Calculated properties

According to DFT-r2SCAN, AlO6SiSr2 (space group Fm-3m) has a bulk modulus of 196 GPa.
At the r2SCAN+U level, aluminum vanadate (AlVO4) (space group Cmcm) shows a crystal density of 3.65 g/cm³.
At the r2SCAN+rVV10 level, MgNb2O4 (space group Pnnm) shows an average volume per atom of 11.1 Å3/atom.
At the DFT-HSE06 level, CuLiO2 (space group C2/m) shows a calculated Eg^dir of 2.81 eV.
At the DFT-r2SCAN level, AlF6LiRb2 (space group Fm-3m) shows an E_f of -3.46 eV per atom.
At the r2SCAN+U level, MgMo2O4 (space group Fd-3m) shows a largest atomic magnetic moment of 1.75 μB, a volume magnetization μ0M of 0.00 T and an energy by which FM order is favored over the best competing order of -217 meV per magnetic atom.
At the DFT-r2SCAN level, BaSn3 (space group P63/mmc) shows a shear elastic modulus of 16 GPa and a Young's modulus of elasticity of 41 GPa.
According to DFT-r2SCAN, BeNi2 (space group Pnma) has an average volume per atom of 9.3 Å3/atom.
At the Boltzmann equation in the hybrid HSE06 level, O8SrThV2 (space group I-4) (temperature: 300) shows an orientation-averaged phonon thermal conductivity at 300 K calculated with the HSE06 hybrid functional of 3.22 W m-1 K-1, a lattice contribution to the thermal conductivity at 300 K, minimized over direction (Boltzmann equation, HSE06 hybrid functional) of 2.60 W m-1 K-1, a ratio of maximum to minimum directional lattice thermal conductivity at 300 K from the Boltzmann transport equation with HSE06 of 1.36, a mode-averaged phonon linewidth normalized by frequency at 300 K with the HSE06 hybrid functional of 2.2 % and an off-diagonal fraction κOD/κL at 300 K from phonon Boltzmann transport at the HSE06 level of 10.67 %.
At the Meep, on r2SCAN level, Al12CaLa6NaO20Si12Th8 (space group R-3m) shows a wire grid polarizer contrast ratio at 365 nm of 33.3 dB and a wire-grid polarizer transmittance at 365 nm of 64 %.
At the r2SCAN+rVV10 level, GaSeSi (space group R-3m) shows a bulk modulus of 41 GPa.
At the perturbation theory (r2SCAN) level, Li3PbBi3Te7 (space group R3) (temperature: 600, bands: hse06, carriers: electrons, doping: 19) shows an ε_inf specified in the AMSET settings of 18.0.
According to DFT-r2SCAN, Cr2Nb3O12Sc (space group P2/c) has a shear elastic modulus of 78 GPa and a Young's modulus of elasticity of 207 GPa.
At the r2SCAN+U level, Rb3CuO2 (space group P41212) shows an average volume per atom of 23.4 Å3/atom. Measurements on Rb3CuO2 (P21/c) find a volume of 23.79 Å³/atom (diffraction).
According to DFT-PBEsol, Sc5Se4 (space group R-3m) (remark: the magnetic order is undecided) has a magnetic moment of 0.09 μB/atom.
At the r2SCAN+U level, Cu3O8Ti3 (space group C2/m) shows a bulk modulus of 158 GPa.
At the r2SCAN+D4 level, O4SeTi (space group C2/m) shows a magnetic moment of 0.00 μB/atom.
At the DFT-r2SCAN level, LiNd2O3 (space group Immm) shows a shear elastic modulus of 85 GPa and a Young's modulus of elasticity of 214 GPa.
At the r2SCAN+U level, Au3Cr7O12 (space group P-31m) shows a magnetic moment of 0.00 μB/atom.
At the r2SCAN+U level, potassium cuprate(III) (KCuO2) (space group P4/mbm) shows a calculated band gap Eg of 1.52 eV.
According to DFT-HSE06, NbO3Ra (space group P6_3/mmc) has an E_f of -2.79 eV per atom.
According to r2SCAN+U, NiO3Pt (space group C2/m) has an E_f of -0.80 eV per atom.
At the DFT-HSE06 level, CuNb3O8 (space group P-1) shows a calculated Eg^dir of 1.87 eV. When CuNb3O8 (P21/c) is measured, the smallest direct gap is 1.45 eV (powder, optical absorption edge).
At the DFT-r2SCAN level, the (101) surface plane of BaO9Pb2Si3 (space group C2/c) shows an E_surf of 0.56 J m-2.